{"compound": "MgSe", "space_group": "P42/mnm", "system": "+0.8% biaxial strain in the (100) plane", "method": "DFT-PBEsol", "static dielectric constant κ": 7.0}
{"compound": "MgCaO2", "space_group": "R-3m, #166", "method": "DFT-PBEsol", "static dielectric constant κ": 13.7}
{"compound": "ordered Sr0.25Ca0.75S", "space_group": "P4/mmm, #123", "system": "+1.5% uniaxial strain along [110], other dimensions held", "method": "r²SCAN+D3(BJ)", "static dielectric constant κ": 11.4}
{"compound": "Na2CdCl4", "space_group": "Cmmm, #65", "system": "on the lattice of Na2CdBr4", "method": "DFT-r2SCAN", "static dielectric constant κ": 7.6}
{"compound": "ordered In0.25Ga0.75N", "space_group": "I-42m, #121", "method": "r²SCAN+D3(BJ)", "static dielectric constant κ": 10.8}
{"compound": "ordered Hf0.5Ti1.5SiC3", "space_group": "P3m1, #156", "system": "-0.75% biaxial strain in the (0001) plane", "method": "DFT-r2SCAN", "remark": "doubtful", "static dielectric constant κ": 21.7}
{"compound": "Cs6Te2SeS", "space_group": "P3", "system": "on the lattice of Fr6Te2SeS", "method": "DFT-PBEsol", "static dielectric constant κ": 8.7}
{"compound": "Cu2SiS3", "space_group": "Cmc21, #36", "system": "+2.25% biaxial strain in the (010) plane, other dimensions held", "method": "DFT-r2SCAN", "static dielectric constant κ": 10.0}
{"compound": "Rb2PtSe2", "space_group": "Immm, #71", "method": "DFT-r2SCAN", "static dielectric constant κ": 8.5}
{"compound": "Sr2CaSnTe3Se", "space_group": "Pm, #6", "method": "DFT-r2SCAN", "static dielectric constant κ": 19.6}
{"compound": "IrAsSe", "space_group": "P213, #198", "method": "DFT-r2SCAN", "static dielectric constant κ": 18.6}
{"compound": "LiLuC2O6", "space_group": "R-3, #148", "system": "+2.4% uniaxial strain along [0001]", "method": "DFT-r2SCAN", "static dielectric constant κ": 11.4}
{"compound": "titanite-type CaGe2O5", "space_group": "C2/c, #15", "system": "-2% biaxial strain in the (001) plane", "expt.": "unstrained CaGe2O5 (phase not stated): static permittivity = 10.9 (ceramic, at 10 GHz)", "method": "DFT-PBEsol", "static dielectric constant κ": 12.4}
{"compound": "BeAl2SiN4", "space_group": "I-42m, #121", "method": "DFT-PBEsol", "static dielectric constant κ": 9.0}
{"compound": "PtZnF6", "space_group": "R-3, #148", "system": "on the lattice of PtHgF6", "method": "DFT-r2SCAN", "static dielectric constant κ": 6.2}
{"compound": "ordered Sr0.5Ca0.5BiO3", "space_group": "R3, #146", "system": "-2.25% biaxial strain in the (10-10) plane", "method": "DFT-r2SCAN", "static dielectric constant κ": 22.0}
{"compound": "Ba3As2P4N8O6", "space_group": "P-1, #2", "system": "-1.2% uniaxial strain along [001]", "method": "DFT-PBEsol", "static dielectric constant κ": 12.7}
{"compound": "Li2O", "space_group": "Pnma", "system": "+2.4% biaxial strain in the (001) plane, other dimensions held", "expt.": "unstrained Li2O (Fm-3m): static permittivity = 8.8 (polycrystal, 298 K)", "method": "DFT-PBEsol", "static dielectric constant κ": 17.9}
{"compound": "Rb2SeCl4I2", "space_group": "I4/m, #87", "method": "r²SCAN+D4", "static dielectric constant κ": 8.6}
{"compound": "ordered K0.5Li0.5BeAs", "space_group": "P-3m1, #164", "method": "DFT-PBEsol", "static dielectric constant κ": 13.5}
{"compound": "rock-salt radium selenide", "space_group": "Fm-3m, #225", "method": "DFT-r2SCAN", "static dielectric constant κ": 12.3}
{"compound": "ordered Zn2AsI0.5Br0.5", "space_group": "I-4, #82", "method": "DFT-r2SCAN", "static dielectric constant κ": 15.8}
{"compound": "PbGe2Si3N8", "space_group": "R-3m, #166", "method": "DFT-PBEsol", "remark": "doubtful", "static dielectric constant κ": 16.4}
{"compound": "SiS2", "space_group": "P3221", "system": "at 1.5 GPa", "method": "DFT (LDA)", "static dielectric constant κ": 9.9}
{"compound": "Ca2V2O7 (calcium pyrovanadate)", "space_group": "P-1, #2", "system": "-1% biaxial strain in the (001) plane", "method": "DFT-r2SCAN", "static dielectric constant κ": 12.7}
{"compound": "orthorhombic-I ZrO2", "space_group": "Pbca", "expt.": "ZrO2 (phase not stated): static permittivity = 25", "method": "DFT-r2SCAN", "static dielectric constant κ": 24.4}
{"compound": "α-beryllium monoxide", "system": "+1% uniaxial strain along [1-100]", "expt.": "unstrained BeO (hexagonal, P63mc): static permittivity = 6.4", "method": "DFT-PBEsol", "static dielectric constant κ": 7.2}
{"compound": "ordered MgS0.4Te0.6", "space_group": "I-4m2, #119", "method": "DFT-PBEsol", "static dielectric constant κ": 8.0}
{"compound": "CdGa2S4 (cadmium gallium sulfide)", "space_group": "P-42m, #111", "expt.": "CdGa2S4 (I-4): static permittivity = 12.3 (in the basal plane, 300 K)", "method": "DFT-PBEsol", "static dielectric constant κ": 9.5}
{"compound": "NaCl-type baria", "system": "at 4 GPa", "expt.": "BaO (Fm-3m) at ambient pressure: static permittivity = 31.1 (two-terminal capacitance at 1 MHz)", "method": "DFT (LDA)", "static dielectric constant κ": 64.3}
{"compound": "K2PtSe2", "space_group": "Immm", "system": "+0.75% shear strain between [100] and [010]", "method": "DFT-r2SCAN", "static dielectric constant κ": 9.0}
{"compound": "hexagonal barium dibromide", "system": "-1.5% uniaxial strain along [1-100]", "method": "DFT-PBEsol", "static dielectric constant κ": 12.1}